DFT results

## tetragonal Ba2Pt2ZnIn (space group P-4m2)
DFT (r2SCAN) results
volume: 26.7 Å^3/atom

## tetragonal ThRh2Ge2 (104) surface (space group I4/mmm)
DFT (r2SCAN) results
γ_surf: 1.21 J m-2

## hexagonal RbZnP (space group P63/mmc)
DFT (r2SCAN) results
magnetization M: 0.00 μ_B/atom

## tetragonal NbCo4Zn4 (space group I4/mmm)
DFT (r2SCAN) results
B0: 142 GPa

## rhombohedral Ca3IrO6 (01-12) surface (space group R-3)
DFT (r2SCAN) results
VBM depth below vacuum: 4.30 eV

## hexagonal MoSeS (space group P63mc)
HSE06+D3 results
calculated min. direct gap: 2.15 eV
calculated Eg^SOC: 1.09 eV
volumetric mass density: 6.49 g/cm³
energy relative to competing phases: 5 meV per atom
measured: MoSeS (P3m1): optical gap 1.78 eV (film, 1 layer, 0 K, photoluminescence of the neutral exciton)

## orthorhombic CaPrGe3 (010) surface (space group Cmcm)
DFT (r2SCAN) results
E_vac − EF: 2.22 eV

## trigonal ordered In6.5Ga1.5Sb11 (space group P3m1)
r2SCAN+rVV10 results
magnetization M: 0.00 μ_B/atom

## hexagonal Be3TeSe2 (space group P61)
hybrid DFT (HSE06) results
calculated min. direct gap: 3.60 eV

## tetragonal Li2ZnSiSe4 (101) surface (space group I-42m), against: water
band alignment (HSE06, as a correction to r2SCAN+rVV10) results
remark: about 1.9 eV less on a face of like energy
OER driving force of photogenerated holes at pH 7 from HSE06: 1.15 eV

## TaW4 (space group I4/mmm), (215) surface
DFT (r2SCAN) results
γ_surf: 3.70 J m-2

## monoclinic Ta8Mo4AsSe23 (space group Cm)
r2SCAN+rVV10 results
volumetric mass density: 7.98 g/cm³
energy relative to competing phases: 25 meV per atom
atomisation energy per atom: 5.17 eV per atom
total density of states (TDOS) at EF: 0.28 per eV per atom

## tetragonal Mg13Zn4O17 (space group I4/m)
hybrid DFT (HSE06) results
calculated min. direct gap: 5.14 eV
volumetric mass density: 4.41 g/cm³
energy relative to competing phases: 28 meV per atom

## ZrW2B3 (space group Cmcm), (131) surface
DFT (r2SCAN) results
γ_surf: 2.91 J m-2

## orthorhombic TlTi11Ge11TaO48 (space group Amm2)
DFT (r2SCAN) results
magnetization M: 0.00 μ_B/atom

## triclinic NaLi6Pb8Cl24 (011) surface (space group P-1)
DFT (r2SCAN) results
γ_surf: 0.13 J m-2

## GaAl6Sb7 (space group P63)
DFT (r2SCAN) results
ε_elec from r2SCAN: 10.46

## NiBi (space group Cmcm), (010) surface
the study of adsorption in the RPA (on RPBE's orbitals and structures) results
RPA energy of atop CO relative to its most stable non-atop site: -0.68 eV
E(top) − E(best other site) for H in the RPA: -0.05 eV

## cubic OsTeS (221) surface (space group P213)
DFT (r2SCAN) results
remark: may be polar
γ_surf: 1.32 J m-2

## trigonal Mg3Ga10As12 (space group P3m1)
DFT (r2SCAN) results
energy relative to competing phases: 43 meV per atom

## monoclinic KSiH3S (space group P21/c)
hybrid DFT (HSE06) results
magnetization M: 0.00 μ_B/atom

## Sr2AlO3I (space group P4/nmm)
hybrid DFT (HSE06) results
calculated min. direct gap: 4.03 eV

## ilmenite-type MgTiO3
a learned potential, on slabs that it relaxed and DFT didn't results
area-weighted surface energy of the Wulff shape (MLIP-relaxed slabs, no DFT relaxation): 1.41 J m-2
Wulff area fraction of the main facet family from slabs relaxed with a machine-learning potential but not with DFT: 34 %
flatness of the equilibrium crystal shape from slabs relaxed with a machine-learning potential rather than DFT: 1.29
elongation of the equilibrium crystal shape from slabs relaxed with a machine-learned potential rather than DFT: 1
Wulff particle sphericity Ψ (surface slabs relaxed by a machine-learning force field, not DFT): 0.94

## rhombohedral SrGa2Br6 (space group R3)
vdW-DF-cx results
volumetric mass density: 3.78 g/cm³
energy relative to competing phases: 20 meV per atom